Computed values

Measurements on CuInTe2 (I-42d) find a formation enthalpy of -107.1 kJ/mol. When CuInTe2 (copper indium ditelluride) [Pmn21] is calculated with mBEEF (remark: doubtful: the cell isn't fully relaxed), the energy of formation is -0.31 eV/atom.

When TiV2Mo [Immm] is calculated with r2SCAN+rVV10, the volume is 14.6 Å³/atom.

When Fe3Ni [Pm-3n] is calculated with TM, the density of states within about 0.2 eV of the Fermi level is 0.836 states/eV per atom, the spin polarisation near the Fermi level is -56.15 % and the largest spin moment on one atom is 2.592 μB.

We ran r2SCAN+D3(BJ) on SbSe2 [Pa-3] and found that its energy of formation is -0.01 eV/atom.

We ran r2SCAN+SOC on Y3TiSn2N2 [P3m1] and found that its volume is 19.0 Å³/atom.

When MnFeCo3Ni3 [Cccm] (under biaxial strain of -2% in the (001) plane) is calculated with r2SCAN meta-GGA, the net moment is 1.74 μB/atom.

We ran HSE06 hybrid DFT on Ga4SbAs3 [Cmc21] and found that its energy of formation is -0.39 eV/atom.

We ran MACE-MPA-0 (machine-learned potential) on CsGeSb [P63mc] (remark: without LO-TO splitting) and found that its top optical phonon is 183 cm-1.

When HgVF6 [R-3] is calculated with r2SCAN meta-GGA, the volume is 13.7 Å³/atom.

When Ta2Nb3Pt [Cmmm] is calculated with r2SCAN meta-GGA, the density is 13.27 g/cm³, the mean distance to the nearest neighbour is 2.795 Å, the lattice constant a is 4.627 Å, the lattice constant b is 13.51 Å, the lattice constant c is 3.346 Å and the mean distance from the Pt site to its 14 nearest neighbours is 3.012 Å.

As measured, Ba2SiO4 (Pnma) has a volume of 15.84 Å³/atom (diffraction). We ran DFT (PBEsol) on Ba2SiO4 (dibarium silicate) [P21/m] and found that its volume is 17.6 Å³/atom.

When Ti2Ag5 [R-3m] (at 3 GPa) is calculated with r2SCAN meta-GGA, the lattice constant a is 2.897 Å, the lattice constant c is 48.74 Å, the density is 8.930 g/cm³, the mean distance to the nearest neighbour is 2.838 Å, the shortest distance from Ti to its first shell of neighbours is 2.744 Å and the longest distance from Ti to its first shell of neighbours is 2.897 Å.